Calculated properties

V2SiO5 (space group I4_1/amd), -3% [001] uniaxial strain / HSE06 hybrid DFT / magnetic moment per atom: 0.50 Bohr magnetons per atom
marcasite-type nickel diantimonide / TM / atomic volume: 20.4 Å³ per atom; vs measured: volume = 19.00 Å³/atom (diffraction)